Simulation summary

[PET-MAD-S 1.6 (machine-learned potential)] Ta2Nb3P5 [R-3m]: bulk modulus K = 154 GPa
[GGA-PBE] orthorhombic LaF3 [No. 62], -0.5% uniaxial strain parallel to [100] (remark: without LO-TO splitting): highest phonon wavenumber at q = 0 (without LO–TO splitting) = 432 1/cm
[PET-MAD-S 1.6 (machine-learned potential)] CdSeMoO6, sheet, +1.5% in-plane biaxial strain: energy difference ΔE with respect to the unstrained lattice = 2.689 meV/atom, avg. in-plane σ2D (tension > 0) = 1.887 N/m
[HSE06@PBE] SrSnZr2O6 [Pmm2]: computed band gap Eg = 4.2 eV
[rev-vdW-DF2] orthorhombic GeSc2Se2Te2 [No. 44]: E_f = -1.0 eV per atom
[GGA-PBE] rhombohedral NaCu4Sb2 [No. 166]: density of states N(E) averaged over approximately EF ± 0.2 eV = 0.260 states/eV per atom
[GGA-PBE] SiO2 [P3121], at 9 GPa: computed smallest direct gap = 6.383 eV; vs measured: SiO2 (P42/mnm) at ambient pressure: optical gap 8.75 eV (single crystal, 290 K, optical absorption threshold)
[r2SCAN+rVV10] L12 FeNi3 [Pm-3m]: magnetization M = 1.3 μB per atom; vs measured: saturation moment per atom 1.2 μB (Cu3Au type, ordered, approximate)
[GGA-PBEsol] tetragonal FeF2 [No. 136], +1% uniaxial strain parallel to [110] (remark: not the ground state): average transverse strain = -0.346 %
[GGA-PBE] tetragonal SrPbTi2O6 [No. 99], under an applied pressure of 7.5 GPa: cell volume per atom = 12 A^3/atom
[GGA-PBEsol] PtInAl2 [P-3m1]: cell volume per atom = 20 A^3/atom
[GGA-PBEsol] orthorhombic CaPbTi2O6 [No. 25]: E_f = -2.8 eV per atom